Calculated properties

Q: What does our DFT code (r2SCAN) give for AlN containing 10^17.6 Mg atoms/cm³, grown at 1400 °C and anion richness 1 (0 = anion-poor, 1 = anion-rich) (remark: an upper limit)?
A: The log10 of the number of compensating elementary charges per cm³ is 12.

Q: What does our DFT code (r2SCAN) give for GaSe containing 10^17.4 Cd atoms/cm³, grown at 900 °C and anion richness 0.9 (0 = anion-poor, 1 = anion-rich)?
A: The log10 hole carrier concentration (cm-3) is 17.03, the log₁₀(solubility/cm⁻³) is 18.19 and the chemical-potential supersaturation is -0.263 eV.

Q: What does r2SCAN+rVV10 give for Na2TlCuO2 in I4/mmm?
A: The formation energy is -1.06 eV per atom.

Task: estimate the HSE06+D3 result for CsSbO3 in R-3.
Answer: computed Eg^dir 4.79 eV and calculated density 5.55 g/cm³

Task: estimate the r2SCAN meta-GGA result for bcc Th.
Answer: formation energy 0.16 eV per atom

Q: What does our DFT code (PBE, 216 sites) give for the singly negative NV centre with back-site carbon in zinc-blende SiC?
A: The axial ZFS parameter is 965.5 MHz, the zero-field splitting parameter E is 201 MHz, the ¹³C isotropic hyperfine constant a at the C1 site is 51.7 MHz and the b(¹³C) at C1 is 28.7 MHz.

Q: What does r2SCAN meta-GGA give for tetragonal ThOS in P4/nmm?
A: The calculated density is 8.68 g/cm³, the decomposition energy ΔEd (compound minus competing phases) is -103 meV/atom and the E_coh is 7.27 eV per atom.
As measured, it has a density of 8.78 g/cm³ (PbFCl type, X-ray density).

Task: estimate the r2SCAN meta-GGA result for tetragonal LaIrAgGe2 in P4/nmm.
Answer: formation energy -0.71 eV per atom

Q: What does VASP (PBEsol) give for GaP:Mg ([Mg] = 1×10¹⁶ cm⁻³, ε = +0.6%) (remark: the next with an even envelope)?
A: The splitting ΔE to the next level is 31.2 meV.

Q: What does r2SCAN meta-GGA give for orthorhombic Y2Co2Ga in Immm?
A: The maximum on-site magnetic moment is 1.53 μ_B, the volume magnetization μ0M is 0.29 T, the magnitude of the spin polarisation of the Fermi-level density of states is 21 % and the min(E_non-FM) − EFM is 53 meV per magnetic atom.

Q: What does r2SCAN meta-GGA give for Li6(SO4)2S in C2?
A: The formation energy is -1.90 eV per atom.

Q: What does r2SCAN meta-GGA give for an orthorhombic Sr3Pd2As2(001) slab in Immm?
A: The work function is 1.97 eV.

Q: What does r2SCAN+rVV10 give for Cs2LiScBr6 in P-3m1?
A: The formation energy is -2.03 eV per atom.

Q: What does r2SCAN+rVV10 give for tetragonal CaNiGe3 in I4mm?
A: The formation energy is -0.46 eV per atom.

Task: estimate the HSE (33% exact exchange) defect and phase energies in mass action result for GaAs containing 10^20.6 Be atoms/cm³, grown at 1000 °C and anion richness 0.67 (0 = anion-poor, 1 = anion-rich) (remark: in holes, at the solubility limit).
Answer: log10 doping limit (cm⁻³) 20.12

Q: What does r2SCAN meta-GGA give for a tetragonal Pt5AlP(001) slab in P4/mmm?
A: The surface energy γ is 1.39 J m⁻².

Task: estimate the VASP (PBEsol with hybrid band edges) result for SnSe containing 10^15.3 K atoms/cm³, grown at 320 °C and anion richness 1 (0 = anion-poor, 1 = anion-rich).
Answer: log10 hole carrier concentration (cm-3) 18.12 and chemical-potential supersaturation -0.424 eV

Task: estimate the r2SCAN+rVV10 result for triclinic UMoO6 in P-1.
Answer: cell volume per atom 14.6 Å3/atom
As measured, UMoO6 (P21/c) has a volume of 16.21 Å³/atom (diffraction).

Q: What does vdW-DF3-opt2 give for B2 CsBr?
A: The formation energy is -1.86 eV per atom.
Experiment gives it a formation enthalpy of -395 kJ/mol, or -2.05 eV/atom (298 K).

Q: What does r2SCAN meta-GGA give for In4TiGe3O14 in P21?
A: The formation energy is -2.02 eV per atom.

Q: What does r2SCAN meta-GGA give for KNa2VO4 in I-42m?
A: The cell volume per atom is 14.9 Å3/atom.

Task: estimate the r2SCAN+rVV10 result for a tetragonal CsBePSe4(100) slab in I-4.
Answer: ionization potential 5.46 eV

Q: What does r2SCAN meta-GGA give for BaIr2Si2 in I4/mmm?
A: The calculated density is 9.35 g/cm³, the E_coh is 6.03 eV per atom and the total density of states (TDOS) at EF is 0.204 per eV per atom.

Task: estimate the GGA-PBE result for hexagonal LaAuBi in P63/mmc.
Answer: computed Eg 0.00 eV

Task: estimate the DFT code (PBEsol) result for SiC: 4H-SiC with 1 Al and 2 C added, and 2 Si removed, in charge state −1, structure 0215f9.
Answer: energy difference ΔE with respect to the starting configuration -4.41 eV

Task: estimate the r2SCAN meta-GGA result for orthorhombic Li3MgAlTe4 in Pnma.
Answer: formation energy -0.98 eV per atom

Task: estimate the r2SCAN meta-GGA result for NiAsSe in P213.
Answer: magnetization M 0.00 μB per atom

Task: estimate the r2SCAN meta-GGA result for rhombohedral Sr3LaRhO6 in R-3c.
Answer: formation energy -2.73 eV per atom

Q: What does r2SCAN+rVV10 give for Th4H3(NH2)N4 in P1?
A: The formation energy is -1.30 eV per atom.

Q: What does r2SCAN meta-GGA give for monoclinic Ca2AcCu2Si2 in C2/m?
A: The formation energy is -0.46 eV per atom.

Q: What does r2SCAN+rVV10 give for Cs2CdBr6 in P2/m?
A: The computed Eg is 1.99 eV.

Q: What does r2SCAN meta-GGA give for tetragonal Ti3N2S in P4/nmm?
A: The magnetization M is 0.00 μB per atom.